Calculated properties

Formula	Space group	Case	Theory	Remark	V/N [Å3/atom]	lab value
TaRu	Cmmm, orthorhombic	-	r2SCAN-L	-	15.9	TaRu (P4/mmm): volume 15.79 Å³/atom (diffraction)
LaIrSiN	P4/nmm, tetragonal	-	MACE-MPA-0 (machine-learned potential)	-	16.7	-
Co4Ti3Mn	Im-3m	-	PET-OMat-S (machine-learned potential)	-	12.9	-
HfTiSe4	C2/m	-	rVV10	-	24.2	-
ZrTiPtSe6	P3m1	-	rVV10	-	23.6	-
Au₂Cu₃	R3̄m, rhombohedral	-	optB88-vdW	-	15.4	-
Au₂AsPO₈	C2, monoclinic	+3.6% strain applied along the [010] axis	PET-OMat-S (machine-learned potential)	doubtful: it relaxed to a cell whose proportions differ from the given one's by over 8%	16.2	-
B19 WIr	-	-	PET-OMat-S (machine-learned potential)	-	15.2	volume 14.78 Å³/atom (diffraction)
Rb₄SSe	P4/mmm, tetragonal	-1% biaxial strain parallel to (001)	WC	-	39.4	-
Mn₂Fe₂Ni	I4mm, tetragonal	-	PBEsol	doubtful	10.6	-
BaRh2GeP	Fmm2	-	r2SCAN+SOC	-	20.8	-
SrMg₂Sb₂	P3̄m1, trigonal	-	B3LYP	-	31.3	volume 29.96 Å³/atom (diffraction)